## wurtzite gallium(III) nitride (P6₃mc), (101̄0) slab, 5.6 Å film
PBE results
electron affinity: 3.9 eV
experiment: electron affinity 4.06 eV ((10-10) face, scanning tunnelling spectroscopy in vacuum)

## orthorhombic indium oxychloride (Pmmn), atomically thin sheet, 1 layer
PBE+D3(BJ) results
electron affinity: 5.0 eV

## iron pyrite (FeS₂), (001) slab, 7.9 Å film
PBE results
remark: doubtful
electron affinity: 4.3 eV

## As₂BaZn₂, (101) surface slab, about 12 Å thick (on the ordered crystal's own axes)
PBE results
electron affinity: 4.0 eV

## rhombohedral cadmium(II) chloride (R3̄m), atomically thin sheet, 3 layers
HSE06@PBE results
electron affinity: 4.0 eV

## zincblende indium(III) nitride, (110) slab, 10.6 Å film
r2SCAN results
electron affinity: 4.8 eV
experiment: InN (P63mc): electron affinity 5.8 eV (approximate)

## B1 lead sulphide, (001) slab, 9.0 Å film
LDA results
electron affinity: 3.9 eV
experiment: PbS (Fm-3m): electron affinity 4.6 eV (300 K)

## trigonal Al₂InN₃ (P3m1), (112̄0) slab, 6.5 Å film
PBE+D3 results
electron affinity: 4.0 eV

## 3R-tungsten disulphide, atomically thin sheet, 1 layer
r2SCAN results
electron affinity: 4.0 eV

## rhombohedral AsGaInSb (R3m), (112̄0) slab, 6.6 Å film
LDA results
electron affinity: 4.5 eV

## monoclinic ordered Ge₀.₅Si₀.₅P (Cm), atomically thin sheet, 1 layer
HSE06@PBE results
electron affinity: 3.6 eV

## indium(III) phosphide, (110) surface slab, about 8 Å thick, with Y for the outermost In
r2SCAN results
electron affinity: 3.8 eV

## tetragonal GaNO₄ (I4̄), (100) slab, 4.5 Å film
HSE06@PBE results
electron affinity: 4.0 eV

## monoclinic Al₂As₅Ga₂In (Cm), (010) slab, 8.2 Å film
LDA results
electron affinity: 4.1 eV

## monoclinic Al₂InN₅Sc₂ (C2/m), (100) slab, 13.2 Å film
LDA results
electron affinity: 3.9 eV

## InGa2Sb3 (I-4m2), (100) surface, 8.8 Å film
r²SCAN+rVV10 results
electron affinity: 4.0 eV

## monoclinic ordered Mg₀.₇₅Zn₀.₂₅O (C2/m), (010) slab, 7.5 Å film
HSE06 results
electron affinity: 2.8 eV

## Hf3S4Se2 (Cm), sheet, 1 layer
PBE+D3(BJ) results
electron affinity: 5.1 eV

## Pb2SnO3 (P21/m), sheet, 2 layers
rev-vdW-DF2 results
electron affinity: 2.8 eV

## orthorhombic tantalum(V) oxide (Cmmm), (010) slab, 13.0 Å film
PBEsol results
electron affinity: 4.7 eV
experiment: Ta2O5 (phase not stated): electron affinity 3.3 eV

## theta-Al2O3 (C2/m), (001) surface, 5.5 Å film
r²SCAN+D4 results
electron affinity: 3.1 eV
experiment: Al2O3 (phase not stated): electron affinity 1.35 eV

## trigonal Al₂Si₂Sr (P3̄m1), (101̄1) slab, 6.5 Å film
PBEsol results
electron affinity: 4.1 eV

## monoclinic GeO₆Te₂ (P2₁/c), (010) slab, 6.9 Å film
PBE+D3 results
electron affinity: 3.7 eV

## RbC2N3, (100) film, about 9 Å thick, with P for the outermost N
PBE0@PBE results
electron affinity: 1.5 eV

## rhombohedral AlCdInS₄ (R3m), atomically thin sheet, 1 layer
r²SCAN+D3(BJ) results
remark: doubtful
electron affinity: 3.9 eV

## rhombohedral Al₅N₂P₃ (R3m), (112̄0) slab, 3.6 Å film
PBE results
electron affinity: 3.6 eV

## monoclinic germanium phosphide (C2/m), atomically thin sheet, 3 layers
PBEsol results
electron affinity: 4.3 eV

## zinc-blende GaAs (F-43m), (110) surface, 22.4 Å film
HSE06@PBE results
electron affinity: 4.1 eV
experiment: electron affinity 4.07 eV (single crystal, (110) face, photoelectric threshold minus gap)

## rhombohedral ordered Sn₀.₂₅Si₀.₂₅Ge₀.₅ (R3m), (112̄0) slab, 6.2 Å film, hydrogen-capped
PBE results
electron affinity: 3.2 eV

## orthorhombic As₄Sr₃ (Fdd2), (010) slab, 8.9 Å film
r2SCAN results
electron affinity: 2.5 eV

## BiSb₃Se₃Te₃, neutral Se-on-Te antisite defect (site 3 of 3) in a sheet, 20-atom cell
PBEsol+D3(BJ) results
remark: doubtful
electron affinity: 4.5 eV

## gallium(III) phosphide, (110) surface slab, about 8 Å thick
SCAN results
electron affinity: 4.2 eV